DFT results

Within r²SCAN, Rb2AgIrF6 (space group Fm-3m) is found to have a V/N of 17 Å^3/atom.

Within r²SCAN, Nb5Si3 (space group I4/mcm) is found to have a V/N of 16 Å^3/atom. Measurements on it find a volume of 16.03 Å³/atom (diffraction).

Within r²SCAN, YNi2 (space group P6/mmm) is found to have a V/N of 17 Å^3/atom. As measured, YNi2 (Fd-3m) has a volume of 15.43 Å³/atom (diffraction).

Within GGA-PBE, Ca3Be2F10 (space group P-1) is found to have a V/N of 13 Å^3/atom.